Simulation summary

Compound	Symmetry	Case	lab value	Theory	Remark	Result
4H(b)-tantalum diselenide	-	sheet, 2 layers	-	PBE	-	mean density of states in a window of roughly ±0.2 eV centred on EF 0.660 states/eV per atom
ordered InSe0.75S0.25	P3m1	As_Se center (site 1 of 3), 1 in 12	-	LDA	doubtful: it includes the strain energy of another functional's geometry	ΔE_sub 1.53 eV
Ag1 F6 Ti1 Tl2	Fm-3m	-	-	PBE	doubtful	mean density of states in a window of roughly ±0.4 eV centred on EF 0.494 states/eV per atom
orthorhombic platinum silicide	-	Zn_Pt center, 25% Zn	-	rSCAN	-	mean density of states in a window of roughly ±0.4 eV centred on EF 0.283 states/eV per atom
Sn3C2Ge	P3m1	(11-20) surface, 5.7 Å film	-	CHGNet 0.3.0 (machine-learned potential)	-	surface energy γ 0.39 J/m²
C1 Cl2 N2 Sr2	C2/m	-	-	revPBE+D3(BJ)	doubtful: it includes the strain energy of another functional's geometry	formation energy -1.72 eV per atom
S1 Se1 W1	P-3m1	-	S1 Se1 W1 (P3m1): optical gap = 1.84 eV (film, 1 layer, photoluminescence band centre)	LDA	-	calculated electronic band gap 0.64 eV
Ga2AsCl	Pmn21	(010) surface, 8.4 Å film	-	r2SCAN+D3(BJ)	doubtful: the cell's symmetry or starting geometry may have kept it from a lower structure	vacuum work function 5.65 eV